First-principles data

We ran DFT-PBEsol on TaNb4CrN6 in P3m1 (uniaxially strained by +1.6% along [11-20]) and found that its density of states within about 0.4 eV of the Fermi energy is 0.307 states/eV per atom, its strain-induced change in total energy is 4.128 meV per atom and its uniaxial stress (tension positive) is 8.304 GPa. When PbSiC2 in Pmm2 is calculated with DFT (LDA), the density of states within about 0.2 eV of the Fermi energy is 0.309 states/eV per atom and the average vF is 7.810 10⁵ m/s. When NaAgCl2 in P4/mmm is calculated with PBEsol+SOC, the CBM effective mass is 0.30 mₑ. When ordered In0.25Ga0.75N in P3m1 (uniaxially strained by -2.4% along [0001]) is calculated with HSE06@PBE, the calculated minimum direct energy gap is 1.610 eV. In experiments on In0.25Ga0.75N (alloy, P63mc), the band gap is 2.55 eV (film, 105 nm, 295 K, optical transmission). When InGa2SbBi2 in P3m1 ((0001) in-plane biaxial strain of +1.5%) is calculated with DFT-PBEsol, the calculated energy band gap is 0.00 eV. We ran PBE+U on LiLaCrO4 in P4/nmm and found that its cell length a is 3.860 Å and its length of lattice vector c is 11.24 Å. We ran r2SCAN+D4 on a 2D sheet of BiSbSe3 (remark: doubtful) and found that its CBM depth below vacuum is 4.97 eV. When Al6Se7 in P21/m is calculated with DFT-PBE, the ΔEf is -0.63 eV per atom. We ran PET-OMat-S (machine-learned potential) on HfVN2 in P-6m2 (+1.2% biaxial strain in the (0001) plane) and found that its lowest optical phonon frequency at Γ (imaginary shown as negative) is 158.0 1/cm. We ran DFT-PBE on ordered Hg0.5Zn0.5S in R3m ((0001) in-plane biaxial strain of +1%) and found that its V/N is 23.7 Å^3/atom. We ran PET-OMat-S (machine-learned potential) on MnN2O6 in Pa-3 (uniaxially strained by +1% along [111]) and found that its strain-induced change in total energy is 0.192 meV per atom and its uniaxial stress (tension positive) is 0.460 GPa. We ran DFT-PBE on NaSrP in P-62m and found that its V/N is 25.7 Å^3/atom. When α-magnesium hydride is calculated with vdW-DF-C09, the hole conductivity effective mass (directional harmonic mean) is 0.962 mₑ. When Li4ZnCd3As4 in P-43m (at 6 GPa) is calculated with DFT-r2SCAN, the calculated energy band gap is 0.86 eV. We ran DFT-r2SCAN on Cd5Hg2SeTe6 in Imm2 (+2% biaxial strain in the (001) plane) and found that its V/N is 34.7 Å^3/atom. We ran PET-MAD-S 1.6 (machine-learned potential) on Ge3C in P-4m2 and found that its bulk modulus K is 103 GPa. When InGaPAs in P3m1 is calculated with DFT-PBEsol, the V/N is 24.0 Å^3/atom. When KZnP in P63/mmc (+2% (0001) biaxial strain, out-of-plane dimension fixed) is calculated with PBE+D4 (remark: without LO-TO splitting), the top zone-centre optical mode is 305 1/cm. We ran DFT-PBE on MoPt2Si3 in Pmc21 (uniaxially strained by -0.75% along [001]) and found that its V/N is 14.9 Å^3/atom. Experiment gives unstrained MoPt2Si3 (Pmc21) a volume of 14.57 Å³/atom (293 K, diffraction). When Al2NP in P3m1 (-1% biaxial strain in the (0001) plane) is calculated with PET-MAD-S 1.6 (machine-learned potential), the strain-induced change in total energy is 2.195 meV per atom and the average in-plane stress (σxx + σyy)/2 (tensile > 0) is -2.402 GPa. When Cs4BiSbCl12 in P-3m1 is calculated with MACE-MPA-0 (machine-learned potential), the bulk modulus K is 6 GPa. When Cd4HfSnO8 in P2/m is calculated with DFT-PBEsol, the calculated energy band gap is 0.78 eV. When CoAg2Cu in Pmm2 (+3% biaxial strain in the (001) plane) is calculated with DFT-PBEsol, the density of states within about 0.2 eV of the Fermi energy is 1.031 states/eV per atom, the spin polarisation in the vicinity of the Fermi level is -71.81 %, the largest on-site spin moment is 1.661 μB, the strain-induced change in total energy is 15.43 meV per atom and the average in-plane stress (σxx + σyy)/2 (tensile > 0) is 5.670 GPa. We ran PBE+D3(BJ) on lithium thioindate (LiInS2) in Pmmm (remark: doubtful: the gap is so narrow that the bands may be inverted) and found that its hole conductivity effective mass (directional harmonic mean) is 0.523 mₑ.